First-principles data

Q: What does r²SCAN give for La2Rh3Cu7 in P2/m?
A: The Fermi-level DOS projected onto La 5d orbitals (per eV per La atom) is 0.35, the Fermi-level DOS projected onto La 4f orbitals (per eV per La atom) is 0.044, the Fermi-level DOS projected onto Rh 4d orbitals (per eV per Rh atom) is 0.56 and the Fermi-level DOS projected onto Cu 3d orbitals (per eV per Cu atom) is 0.097.

Q: What does r2SCAN+rVV10 give for AsNi5Te2 in I4/mmm, #139?
A: The C11 is 118 GPa, the C12 is -20.2 GPa, the C13 is 33.6 GPa, the C33 is 62.1 GPa, the C44 is 33.1 GPa and the C66 is 11.5 GPa.

Task: estimate the r²SCAN result for Cr2Si6W in C222, #21.
Answer: Pugh's ductility index (B/G) 1.30, speed of longitudinal sound waves 8.05 km s⁻¹, transverse speed of sound 4.96 km s⁻¹, Debye sound velocity vD 5.47 km s⁻¹, Debye temp. 707 K and minimum phonon thermal conductivity 1.9 W/(m·K)

Q: What does r²SCAN give for lithium diphosphate in C2/c, #15?
A: The occupation n_3p per P atom is 1.1, the VBM-referenced center of mass of the occupied P 3p partial DOS is -4.71 eV, the occupation n_2p per O atom is 5.1 and the VBM-referenced center of mass of the occupied O 2p partial DOS is -2.37 eV.

Q: What does r2SCAN shifted to the HSE06 gap give for LiO6OsPm2 in P21/c, #14?
A: The zero-frequency electronic refractive index is 2.21, the high-frequency relative permittivity is 4.87, the real refractive index (589 nm) is 2.32, the long-wavelength Δn is 0.090, the birefringence value (Δn) at λ = 589 nm is 0.143 and the photon energy hν at the 1 per micron onset of direct absorption is 2.70 eV.

Q: What does r2SCAN+rVV10 give for GdP2S6Tl in P21, #4?
A: The E_VBM − E_VBM(opposite spin) is 0.02 eV and the E_CBM(opposite spin) − E_CBM is 0.10 eV.

Q: What does r2SCAN+rVV10 give for SbSc2Te in R-3m, #166?
A: The mean net atomic charge of Sc from Bader analysis is 1.56 e, the mean net atomic charge of Sb from Bader analysis is -1.72 e and the mean net atomic charge of Te from Bader analysis is -1.40 e.

Q: What does r²SCAN give for Zn2Ga3Al7 in P2/m?
A: The CIE L* is 96, the colour parameter a* is 0.00, the b* (CIELAB color) is 0.00 and the CIELAB chroma is 0.00.

Q: What does r2SCAN+U+rVV10 give for TiBr2F in Immm?
A: The shear modulus G is 20.7 GPa, the Young's modulus is 50.7 GPa, the Poisson coefficient is 0.22, the mass per unit volume is 4.06 g/cc, the bulk modulus of elasticity is 21.4 GPa and the universal anisotropy index A^U is 4.8.

Q: What does r2SCAN+U give for Cs2UCl6 in P-3m1?
A: The volume per atom is 33.5 Å³/atom.
As measured, it has a volume of 32.61 Å³/atom (diffraction).

Q: What does r²SCAN give for Rh2CoSb in I4/mmm?
A: The absolute value of the spin moment μS at the Rh site (SOC included) is 0.19 μB, the absolute value of the spin moment μS at the Co site (SOC included) is 1.97 μB and the total spin magnetic moment with spin-orbit coupling is 2.21 μB per formula unit.

Task: estimate the HSE06 result for Li2AgNpO6 in C2/m (remark: Its Ag is formally divalent, but has no moment here. Opposed spins weren't tried, and may lie lower and have a far wider gap, so this state and its values may be false).
Answer: theoretical smallest direct gap 1.91 eV, theoretical SOC-corrected band gap 1.70 eV and theoretical min. direct gap (incl. SOC) 1.87 eV

Q: What does r2SCAN+rVV10 give for C10H13ClN4O in Cc, #9?
A: The hull distance is 216 meV/atom, the cohesive energy per atom is 4.68 eV atom⁻¹ and the mass per unit volume is 1.54 g/cc.

Q: What does r2SCAN+rVV10 give for F8OOs2 in C2/m, #12?
A: The occupation n_5d per Os atom is 5.1, the VBM-referenced center of mass of the occupied Os 5d partial DOS is -4.42 eV, the occupation n_2p per O atom is 4.6, the VBM-referenced center of mass of the occupied O 2p partial DOS is -5.61 eV, the occupation n_2p per F atom is 5.5 and the VBM-referenced center of mass of the occupied F 2p partial DOS is -4.31 eV.

Q: What does r²SCAN give for Pd9SnZr2 in P4/mmm, #123?
A: The Fermi-level DOS projected onto Zr 4d orbitals (per eV per Zr atom) is 0.20, the Fermi-level DOS projected onto Pd 4d orbitals (per eV per Pd atom) is 0.067, the Fermi-level DOS projected onto Sn 5s orbitals (per eV per Sn atom) is 0.025 and the Fermi-level DOS projected onto Sn 5p orbitals (per eV per Sn atom) is 0.48.

Task: estimate the r²SCAN result for BC2Hf4 in Cmcm, #63.
Answer: g(EF) 0.42 per eV per atom

Task: estimate the r²SCAN result for NOZr3 in R-3, #148.
Answer: plasma energy 2.93 eV, rms electron group velocity at EF 3.06 ×10⁵ m/s, interconnect figure of merit ρλ 18.7 ×10⁻¹⁶ Ω m², minimum plasma energy ħω_p 2.60 eV, maximum plasma frequency 3.51 eV and ρλ product along the best axis 13.1 ×10⁻¹⁶ Ω m²

Task: estimate the r²SCAN result for BPt5Sc in P4/mmm, #123.
Answer: resistivity × MFP, worst axis 12.9 ×10⁻¹⁶ Ω m²

Q: What does r2SCAN+rVV10 give for C4H6AgN3O3S in P-1, #2?
A: The mean net atomic charge of Ag from Bader analysis is 0.67 e, the mean net atomic charge of C from Bader analysis is 0.21 e, the mean net atomic charge of O from Bader analysis is -0.58 e, the mean net atomic charge of N from Bader analysis is -0.24 e, the mean net atomic charge of H from Bader analysis is 0.09 e and the mean net atomic charge of S from Bader analysis is 0.35 e.

Q: What does r²SCAN give for AuCTi2V in P4/mmm, #123?
A: The principal EFG component Vzz at the Ti site is -10.8 ×10²¹ V/m², the EFG asymmetry parameter η at the Ti site is 0.01, the absolute value of eQV_zz/h at the titanium nucleus is 64.5 MHz, the highest NQR transition frequency for Ti is 13.8 MHz, the principal EFG component Vzz at the V site is -11.2 ×10²¹ V/m² and the EFG asymmetry parameter η at the V site is 0.02.

Q: What does r²SCAN give for CoIn3Sn2Y3 in P-62m, #189?
A: The plasma energy is 2.50 eV, the rms electron group velocity at EF is 4.77 ×10⁵ m/s, the interconnect figure of merit ρλ is 39.2 ×10⁻¹⁶ Ω m², the minimum plasma energy ħω_p is 2.26 eV, the maximum plasma frequency is 2.61 eV and the ρλ product along the best axis is 36.2 ×10⁻¹⁶ Ω m².

Task: estimate the r2SCAN+rVV10 result for GeTe2Y3 in Immm, #71.
Answer: imaginary dielectric function ε2 (interband only) at 3 eV 7.8 and imaginary dielectric function ε2 (interband only) at 5 eV 8.5

Task: estimate the r²SCAN result for NSiTi3 in Cmcm, #63.
Answer: hyperbolic bandwidth 0.00 eV and mean imaginary part of the interband dielectric function from 800 to 2500 nm 32

Q: What does r²SCAN give for cubic Laves phase Ir2Lu?
A: The real part ε1 of the complex permittivity for 633 nm light is -2.2 and the imaginary dielectric function ε2(633 nm) is 40.

Q: What does r²SCAN give for C3Mn2Zr2 in C2/m, #12?
A: The average Bader volume per Zr atom is 12.6 Å^3, the average Bader volume per Mn atom is 11.8 Å^3 and the average Bader volume per C atom is 12.4 Å^3.

Task: estimate the r2SCAN+rVV10 result for ordered Mg0.5Cd0.5Se0.5S0.5 in P3m1, #156.
Answer: mean net atomic charge of Mg from Bader analysis 1.67 e, mean net atomic charge of Cd from Bader analysis 0.83 e, mean net atomic charge of Se from Bader analysis -1.02 e and mean net atomic charge of S from Bader analysis -1.48 e

Q: What does r²SCAN give for AlCo8Fe4Si3 in R-3m, #166?
A: The resistivity × MFP, worst axis is 19.3 ×10⁻¹⁶ Ω m² and the transport spin polarization is 100 %.

Task: estimate the r²SCAN result for Co2FeGe in P4/mmm, #123.
Answer: CIE L* 80, colour parameter a* -1, b* (CIELAB color) 4 and CIELAB chroma 4

Task: estimate the r2SCAN+rVV10 result for C17H12FNO3 in P21, #4.
Answer: volume per atom 9.4 Å³/atom

Task: estimate the r2SCAN shifted to the HSE06 gap result for lithium niobate in C2/c, #15.
Answer: 589 nm refractive index for polarization 14° off the c-axis 1.94, refractive index nb at 589 nm 2.11 and n(589 nm) at 11° from the a axis 2.11
In the lab, LiNbO3 (R3c) shows a refractive index of 2.2 (at 1500 nm, in the basal plane).

Task: estimate the r2SCAN+rVV10 shifted to the HSE06 gap result for AsCl6NaTl2 in R-3, #148.
Answer: photon energy hν at the 1 per micron onset of direct absorption 4.18 eV, theoretical absorption onset relative to the band gap 0.11 eV, photon energy hν at the 10 per micron onset of direct absorption 4.31 eV, α at 589 nm (direct transitions only) 0.00 per μm and ideal PCE at 0.5 μm absorber thickness (direct transitions only) 0.0 %

Q: What does r²SCAN give for AgZnZr in P63/mmc, #194 (remark: metallic, and in good metals electrons carry most of the heat)?
A: The electron thermal conductivity ke at 300 K (WF law) is 22 W/(m·K), the Pugh's ductility index (B/G) is 2.59, the speed of longitudinal sound waves is 4.50 km s⁻¹, the transverse speed of sound is 2.27 km s⁻¹, the Debye sound velocity vD is 2.54 km s⁻¹, the Debye temp. is 291 K and the minimum phonon thermal conductivity is 0.74 W/(m·K).